Calculated properties

Calculations on NbCs$_3$O$_4$ (space group I$\bar{4}$2m) (lattice parameters set to Rb$_3$NbO$_4$ values) with DFT (PBEsol) yield a conduction-band effective mass of 0.46 mₑ.
Calculations on Cu6GeWSe8 (space group F-43m) with DFT (r2SCAN) (remark: doubtful: the gap is so narrow that the bands may be inverted) yield a conduction-band effective mass of 0.09 mₑ.
With r²SCAN+D3(BJ), we obtain for C$_4$H$_4$N$_6$S$_2$ (space group C2/c) (at p = 4 GPa) (remark: doubtful: two programs disagree under rVV10) a conduction-band effective mass of 3.43 mₑ.
With AM05, we obtain for wurtzite ZnTe (space group P63mc) (+3% biaxial strain in the (11-20) plane) a conduction-band effective mass of 0.07 mₑ. Experimentally, unstrained ZnTe (F-43m) has an electron mass of 0.13 m_e.
With hybrid DFT (HSE06), we obtain for K2Ga2As3 (space group P21/c) (+1.5% uniaxial strain along [100]) a conduction-band effective mass of 0.18 mₑ.
With SCAN, we obtain for ordered Tl$_2$Cd$_{0.5}$Hg$_{0.5}$SiTe$_4$ (space group P$\bar{4}$2m) a conduction-band effective mass of 0.18 mₑ.
Calculations on Pb3Hg2S5 (space group I4/mmm) with hybrid DFT (HSE06) yield a conduction-band effective mass of 0.23 mₑ.
With GLLB-SC, we obtain for SnCd$_5$S$_5$Se (space group Cm) a conduction-band effective mass of 0.40 mₑ.
With DFT (r2SCAN), we obtain for Al$_4$GaBP$_6$ (space group Cm) (+2% uniaxial deformation along [010]) a conduction-band effective mass of 0.37 mₑ.
With MS2, we obtain for SbNO (space group I212121) (-4.5% uniaxial strain along [001]) a conduction-band effective mass of 0.46 mₑ.
Calculations on Al$_2$InAg$_3$Se$_6$ (space group I$\bar{4}$) (at p = 4 GPa) with DFT (PBEsol) yield a conduction-band effective mass of 0.10 mₑ.
Calculations on Zn$_2$SiO$_4$-II (-3% [001] uniaxial strain, lateral dimensions fixed) with TPSS yield a conduction-band effective mass of 0.34 mₑ.
Calculations on ordered ZrSnS$_{3.5}$Se$_{0.5}$ (space group P3m1) with r²SCAN+D3(BJ) yield a conduction-band effective mass of 0.64 mₑ.
Calculations on Pb$_2$B$_2$SiO$_7$ (space group P$\bar{4}$2$_1$m) (lattice parameters set to Ca$_2$B$_2$SiO$_7$ values) with SCAN yield a conduction-band effective mass of 0.36 mₑ.
With hybrid DFT (HSE06), we obtain for Be$_3$MgSe$_4$ (space group P$\bar{4}$3m) (ε$_{biax}$ = +3% in the (001) plane, all other strains zero) a conduction-band effective mass of 0.42 mₑ.
Calculations on C$_2$H$_6$Zn (space group P2$_1$/c) (lattice parameters set to C$_2$H$_6$Hg values) with rVV10 yield a conduction-band effective mass of 0.63 mₑ.